{"compound": "B1 common salt", "system": "pressurized to 3 GPa", "method": "GW (G₀W₀@PBE)", "calculated energy gap [eV]": 8.51, "experimental value": "NaCl (Fm-3m) at ambient pressure: band gap = 8.97 eV"}
{"compound": "orthorhombic Ga2PAs", "space_group": "Pmn2_1, orthorhombic", "system": "-1% (001) biaxial strain", "method": "LDA+SOC", "electron band mass [mₑ]": 0.06}
{"compound": "2H-tungsten(IV) selenide", "space_group": "P6_3/mmc, hexagonal", "method": "GFN1-xTB (tight binding)", "lowest Γ-point phonon frequency excluding acoustic modes (imaginary reported as negative) [cm⁻¹]": 23.72}
{"compound": "CsCl-type ScRu", "method": "DFT (PBE)", "N(E) within ~0.2 eV of EF [states/eV per atom]": 0.954, "avg. Fermi velocity vF [10⁵ m/s]": 5.012}
{"compound": "monoclinic TaSbO5", "space_group": "P2/m, monoclinic", "method": "mBJ", "mh* (harmonic average over directions) [mₑ]": 2.381}
{"compound": "rhombohedral Na2BiSbO6", "space_group": "R3, rhombohedral", "system": "+1% biaxial strain parallel to (0001), zero out-of-plane strain", "method": "DFT (r2SCAN)", "calculated energy gap [eV]": 1.98}
{"compound": "rhombohedral Cu2SnMoTe6", "space_group": "R3, rhombohedral", "method": "DFT (r2SCAN)", "calculated energy gap [eV]": 0.00}
{"compound": "hexagonal RbScO2", "space_group": "P6_3/mmc, hexagonal", "system": "-3% (0001) biaxial strain", "method": "PET-MAD-S 1.6 (machine-learned potential)", "cell volume per atom [Å^3/atom]": 13.9, "experimental value": "unstrained RbScO2 (P63/mmc): volume = 14.63 Å³/atom (diffraction)"}